{"formula": "InCuPtHf(110)", "sg": "F-43m", "case": "6.8 Å thick film", "xc": "r2SCAN", "nearest-neighbor distance averaged over all atoms [Å]": 2.721, "height difference between the highest and lowest nuclei in the film [Å]": 5.055, "shortest interatomic distance d_min [Å]": 2.685}
{"formula": "TaRhCuNi3", "sg": "R3m", "xc": "rMS-RPBEl", "ΔHf [eV atom⁻¹]": -0.24}
{"formula": "RhZr6As2", "sg": "P31m", "case": "V_Zr (q = 0) center (13-fold site), supercell of 27 atoms", "xc": "PBEsol", "density of states within about 0.4 eV of the Fermi energy [states/eV per atom]": 0.866}
{"formula": "NiPt2Fe9", "sg": "P4/mmm", "case": "V_Ni (q = 0) center, 48-atom simulation cell, with respect to the elemental phases", "xc": "PBEsol", "defect formation enthalpy ΔHf [eV]": 2.15}
{"formula": "zinc telluride (ZnTe)", "sg": "P4/nmm", "xc": "rVV10", "volume [Å³ per atom]": 28.2, "experimental value": "ZnTe (F-43m): volume 28.22 Å³/atom (diffraction)"}
{"formula": "tetragonal BaO2", "sg": "I4/mmm", "case": "Si substituting for O, 1 in 16", "xc": "optB88-vdW", "net spin magnetization integrated over the cell [Bohr magnetons]": 2, "maximum local spin moment [Bohr magnetons]": 1.123}
{"formula": "Zn2AuPd8(100)", "sg": "C2/m", "case": "13.1 Å thick film", "xc": "PBEsol", "surface energy σ [J/m2]": 1.82}
{"formula": "Sc2ZnAl2", "sg": "P4/mbm", "xc": "r2SCAN", "density of states within about 0.4 eV of the Fermi energy [states/eV per atom]": 0.475}